* SnCu6 (R-3m), (10-10) plane strained biaxially by +1.5%: r²SCAN D(E) averaged from about 0.2 eV below to about 0.2 eV above EF 0.285 states/eV per atom, strain energy 1.895 meV per atom, average in-plane stress (tensile positive) 1.232 GPa
* UKF6 (R-3): N12 bulk modulus K 10 GPa
* L21 InPd2Mn, (001) plane strained biaxially by +1%: GGA-PBEsol net spin moment 1.05 Bohr magnetons per atom
* NiRb2Br5 (I4mm): PET-OMat-S (machine-learned potential) (remark: without LO-TO splitting) highest optical phonon frequency at Γ 266 cm⁻¹
* GaCd3Sr4 (Pmm2): GGA-PBEsol (remark: without LO-TO splitting) highest optical phonon frequency at Γ 135 cm⁻¹
* VSnSe2Te2 (P2/m): MGGAC (remark: not the ground state) net spin moment 0.27 Bohr magnetons per atom
* SnAu (Cmmm): PET-MAD-S 1.6 (machine-learned potential) (remark: doubtful) Hill shear modulus 3.66 GPa, Hill Young's modulus EH 10.82 GPa, Voigt-Reuss-Hill Poisson ratio ν_VRH 0.477, longitudinal sound velocity vl (polycrystalline) 2.621 km/s, transverse wave speed cT in a polycrystalline solid 0.549 km/s, θD^el 67.12 K [experiment: SnAu (P63/mmc): Young's modulus 87 GPa (nanoindentation); SnAu (δ, P63/mmc): Poisson's ratio 0.3 (bulk specimen, resonance)]
* Ti3Ga3Al2 (Pmmm): LDA D(E) averaged from about 0.2 eV below to about 0.2 eV above EF 0.534 states/eV per atom